formula; symmetry; system; theory; remark; result; lab value
tetragonal Sn3Ge2C; I-4m2; ε_[001] = +2%, uniaxial; PET-OMAD-S (machine-learned potential); without LO-TO splitting; highest zone-center phonon frequency 458 cm⁻¹; -
Y3SbBi2; P-3m1; -; GGA-PBEsol; -; lowest optical phonon at the zone centre (negative if imaginary) 71.66 cm⁻¹; -
monoclinic HgK2SiS2Se2; C2; -; r²SCAN; -; "lowest optical phonon at the zone centre (negative if imaginary) 50.38 cm⁻¹; mean electronic relative permittivity 5.285; long-wavelength refractive index (mean over directions) 2.299"; -
purple plague (AuAl2); Fm-3m; +1.2% biaxial strain in the (001) plane; r²SCAN; -; volume 18.3 Å³ per atom; unstrained AuAl2 (Fm-3m): volume 18.00 Å³/atom (diffraction)
monoclinic ordered Ga0.25Al0.75P0.75As0.25; Pm; -; r2SCAN+SOC; -; calculated smallest direct gap 1.846 eV; -
orthorhombic Al2Te3; Imm2; -; r²SCAN; without LO-TO splitting; highest zone-center phonon frequency 353 cm⁻¹; -
L12 Pd3Pt; Pm-3m; -2% isotropic strain within the (001) plane; LDA; -; "density of states within about 0.2 eV of the Fermi level 1.895 states/eV per atom; mean in-plane stress, positive in tension -4.838 GPa"; -
cubic HfK2TeO6; Fm-3m; -; r2SCAN+D3(BJ); -; volume 12.7 Å³ per atom; -
triclinic PCl2Br; P1; -; HSE06+D3(BJ); without LO-TO splitting; highest zone-center phonon frequency 488 cm⁻¹; -
tetragonal Pd2YGe2; I4/mmm; ε_[100] = +0.5%, uniaxial; HSE; -; lowest optical phonon at the zone centre (negative if imaginary) 79.02 cm⁻¹; -
triclinic InSr2NaI5Br; P1; -; GGA-PBEsol; -; "hole mass (harmonic mean over directions) 3.536 m_e; shear modulus (Hill average) 4.15 GPa; Young's modulus (Hill average) 11.47 GPa; highest zone-centre vibration of the computed cell 143.0 cm⁻¹; energy of mixing from NaSr2InBr6 and NaSr2InI6 in the R3 structure 0.863 meV/atom; Poisson's ratio (Hill average) 0.381"; -
Zr2NiP; Amm2; -; PET-OMat-S (machine-learned potential); -; lowest optical phonon at the zone centre (negative if imaginary) 138.8 cm⁻¹; -
tetragonal ordered Ga0.2Al0.8As0.8Sb0.2; I-4m2; -; PET-MAD-S 1.6 (machine-learned potential); -; volume 24.2 Å³ per atom; -
orthorhombic Ag5Ir; Cmmm; -; r²SCAN; -; "density 12.17 g/cm³; mean distance to the nearest neighbour 2.820 Å; lattice constant a 4.124 Å; lattice constant b 12.05 Å; lattice constant c 4.015 Å; mean distance from the Ir site to its 12 nearest neighbours 2.852 Å"; -
La2CuLiSi2; Amm2; -; r²SCAN; -; calculated band gap 0.00 eV; -
Lu5Co4Cu; P4/mmm; -; WC; -; "density of states within about 0.2 eV of the Fermi level 0.598 states/eV per atom; spin polarisation near the Fermi level 1.06 %; largest spin moment on one atom 0.681 μB"; -
GaAlP2; R3m; at 1.5 GPa; r²SCAN; -; "lattice constant a 3.842 Å; lattice constant c 18.82 Å; density 3.286 g/cm³; mean distance to the nearest neighbour 2.352 Å; shortest distance from Al to its first shell of neighbours 2.350 Å; longest distance from Al to its first shell of neighbours 2.354 Å"; -
tetragonal ordered Hg0.5Zn0.5Se0.25Te0.75; P-4m2; -; MACE-MPA-0 (machine-learned potential); -; lowest optical phonon at the zone centre (negative if imaginary) 21.95 cm⁻¹; -
YAgTe2; P2/m; -; GGA-PBEsol; -; mean electron effective mass 0.27 electron masses; -
TlCuTe; P4/nmm; -; LDA; doubtful: it relaxed to a cell whose proportions differ from the given one's by over 8%; lowest optical phonon at the zone centre (negative if imaginary) 41.46 cm⁻¹; -
monoclinic Ac4N2TeSeI2; Cm; -; GGA-PBEsol; doubtful; static dielectric constant 14.1; -
tetragonal SeO2; P42/mbc; -1% isotropic strain within the (001) plane; HSE06+D3(BJ); -; volume 14.1 Å³ per atom; unstrained SeO2 (P42/mbc): volume 14.75 Å³/atom (286 K, diffraction)
cubic RuMn2Cr; Fm-3m; -; PBEsol+SOC; doubtful; net magnetic moment 1.03 μB per atom; -
orthorhombic ordered HgSe0.5S0.5; Cmmm; -; GGA-PBEsol; -; formation energy -0.17 eV per atom; -